Simulation summary

orthorhombic BaGd₂ZnO₅ (Pnma) by DFT-HSE06 (remark: in its own antiferromagnetic order) → net spin moment 0.00 μB per atom
SrGeO3 (Pm-3m) by PBE+D3 → unit-cell parameter a 3.827 angstrom
orthorhombic ZrGeTe₄ (Cmc2₁), based on the r²SCAN-rVV10 crystal structure by DD-RSH-CAM (remark: without spin–orbit coupling, which may invert its bands) → computed electronic band gap 0.68 eV [expt.: band gap 0.5 eV (photoresponse onset)]
Mn7SiO12 (I41/acd) by DFT-PBE → compression modulus 165 GPa
Sr(NO3)2 (Pa-3) by PBE+D3 → mean atomic volume 13.3 Å³ per atom [expt.: volume 13.23 Å³/atom (diffraction)]
chalcocyanite (CuSO₄) by r2SCAN+rVV10 (remark: in its own antiferromagnetic order) → net spin moment 0.00 μB per atom
ZnSc2S4 (Fd-3m) by DFT-PBEsol → unit-cell parameter a 10.394 angstrom [expt.: a = 10.483 Å (spinel)]
1T-CrTe₂ by HSEsol → spin moment at the Cr site 3.21 μ_B
rhombohedral Sc₃CrO₆ (R3̄) by optB86b-vdW → unit-cell parameter a 8.771 angstrom, cell length c 10.202 angstrom [expt.: a = 8.82, c = 10.22 Å]
rocksalt BaO by r2SCAN0 → TO phonon frequency at Γ 119 cm-1 [expt.: zone-centre TO phonon 146 cm⁻¹]
orthorhombic Sr₂Bi₂O₅ (Pnma) by vdW-DF2 → computed electronic band gap 2.23 eV
rocksalt GdN by B3LYP → E_f -1.67 eV/atom [expt.: formation enthalpy -331 kJ/mol (rock salt)]
cubic SrB₆ (Pm3̄m), at the HSE06 geometry by QSGW → computed electronic band gap 0.97 eV [expt.: band gap 1.15 eV (cubic hexaboride, single crystal, ARPES)]
rhombohedral K₂Mg(CO₃)₂ (R3̄m) by r2SCAN+D3 → elastic stiffness coefficient c33 68.2 GPa, elastic stiffness coefficient c44 8.6 GPa, elastic stiffness coefficient c66 65.5 GPa
Cs2ZnSn3Se8 (P212121) by PBE0 (remark: it relaxed far from the starting structure) → E_f -0.79 eV/atom
orthorhombic CsLu₇S₁₁ (Cmce) by HSEsol → computed electronic band gap 2.72 eV
tetragonal Be₄B (P4/nmm) by revPBE+D3 → modulus of elasticity in shear (isotropic) 178 GPa, polycrystalline Young's modulus E 386 GPa, ν (polycrystalline) 0.0842, elastic stiffness coefficient c11 435 GPa, elastic stiffness coefficient c12 -29.6 GPa, elastic stiffness coefficient c13 55.3 GPa [expt.: shear modulus 135 GPa (ceramic, contains BeO and BeB2 impurities, some porosity), Poisson's ratio 0.094 (ceramic, 1.5% voids)]
L12 UAl₃ by r2SCAN+rVV10 → E_f -0.25 eV/atom [expt.: formation enthalpy -27.3 kcal/mol (298 K)]
trigonal Mn₄Nb₂O₉ (P3̄c1) by HSE06+D3 (remark: D3 may have made this false) → electronic dielectric constant 4.64
3C-AlN by RPBE → TO phonon frequency at Γ 623 cm-1 [expt.: zone-centre TO phonon 655 cm⁻¹ (zincblende)]
zircon-type TbPO₄ by optB86b-vdW → compression modulus 149 GPa
cubic IrSn₂ (Fm3̄m) by DFT-PBEsol → E_f -0.29 eV/atom
orthorhombic CsGeB₃O₇ (Pna2₁) by DFT-PBEsol → unit-cell parameter a 9.578 angstrom, cell length b 9.840 angstrom, cell length c 7.013 angstrom [expt.: a = 9.542, b = 9.823, c = 7.009 Å (293 K, diffraction, on the paper's own axes)]
cubic KMnF₃ by LAK → computed electronic band gap 3.25 eV
tetragonal WOCl₄ (I4) by B3LYP (remark: it relaxed far from the starting structure; without LO-TO splitting) → highest Γ-point phonon frequency 891 cm-1
kotoite (Mg₃(BO₃)₂) by DFT-HSE06 → mean atomic volume 9.3 Å³ per atom [expt.: volume 9.29 Å³/atom (diffraction)]
orthorhombic InBr (Cmcm), based on the r²SCAN-rVV10 crystal structure by r2SCAN+rVV10 with independent particles and r2SCAN+rVV10's gap → electronic dielectric constant 7.80 [expt.: electronic permittivity 6.5]
Li2GeO3 (Cmc21) by BLYP (remark: of the electrons alone, at long wavelengths) → real part of the refractive index 1.73, optical birefringence 0.0463 [expt.: refractive index 1.7 (at 589 nm)]
C15 Laves phase TaV₂ by PBEsol, at 300 K with vibrations, on the crystal relaxed again in that → mean atomic volume 14.7 Å³ per atom [expt.: volume 15.29 Å³/atom (diffraction)]
monoclinic Na₂In₂SiS₆ (Cc) by revTPSS → unit-cell parameter a 11.968 angstrom, cell length b 8.029 angstrom, cell length c 12.323 angstrom, β 107.73 degrees
pyrochlore Y₂Ti₂O₇ by DFT (LDA) → compression modulus 214 GPa [expt.: bulk modulus 204 GPa (high-pressure X-ray diffraction)]
orthorhombic HoFeO₃ (Pnma) by DFT-PBEsol → mean atomic volume 10.8 Å³ per atom [expt.: volume 11.22 Å³/atom (diffraction)]